DFT results

Compound, Space group, Functional, Anisotropic Eliashberg T_c (r2SCAN) [K], observed
YScS2, "Fd-3m, No. 227", anisotropic Eliashberg theory in r2SCAN, 6.2, -
BeAl3, Pm-3m, anisotropic Eliashberg theory in r2SCAN, 5.2, -
BaAlSi, "P-6m2, No. 187", anisotropic Eliashberg theory in r2SCAN, 4.4, -
LaSiH, "Cmcm, No. 63", anisotropic Eliashberg theory in r2SCAN, 0.0, -
TiRuIrIn, "P4_2/mmc, No. 131", anisotropic Eliashberg theory in r2SCAN, 0.0, -
Ca2RhH6, "Fm-3m, No. 225", anisotropic Eliashberg theory in r2SCAN, 0.0, -
TiAl2Si, "I4/mmm, No. 139", anisotropic Eliashberg theory in r2SCAN, 2.9, -
TlCu4Se3, P4/mmm, anisotropic Eliashberg theory in r2SCAN, 0.0, -
ordered Zr0.5Ti0.5Tc, "Fm-3m, No. 225", anisotropic Eliashberg theory in r2SCAN, 1.0, -
Ac4Bi3Po, "Pm-3m, No. 221", anisotropic Eliashberg theory in r2SCAN, 0.0, -
Li2AgB, "P-3m1, No. 164", anisotropic Eliashberg theory in r2SCAN, 23.1, -
Na2PtH2, "I4/mmm, No. 139", anisotropic Eliashberg theory in r2SCAN, 0.0, -
Ti4Tc, "I4/m, No. 87", anisotropic Eliashberg theory in r2SCAN, 9.1, -
YPd2Si2, I4/mmm, anisotropic Eliashberg theory in r2SCAN, 0.3, superconducting temperature 0.46 K
Y2C2HCl, "Cm, No. 8", anisotropic Eliashberg theory in r2SCAN, 9.6, -
Ca3AgAl5, "P-3m1, No. 164", anisotropic Eliashberg theory in r2SCAN, 0.2, -
Ag3Ga, "Pmmn, No. 59", anisotropic Eliashberg theory in r2SCAN, 0.7, -
BaSr, Pm-3m, anisotropic Eliashberg theory in r2SCAN, 0.0, -
LaYb, "Pm-3m, No. 221", anisotropic Eliashberg theory in r2SCAN, 3.3, -
MgIn, P4/mmm, anisotropic Eliashberg theory in r2SCAN, 0.7, -
ScTiN2, "R-3m, No. 166", anisotropic Eliashberg theory in r2SCAN, 2.1, -
IrHg4, Im-3m, anisotropic Eliashberg theory in r2SCAN, 0.7, -
CaTc2Si2, I4/mmm, anisotropic Eliashberg theory in r2SCAN, 8.7, -
Zr3NiIr2Bi3, "Imm2, No. 44", anisotropic Eliashberg theory in r2SCAN, 0.2, -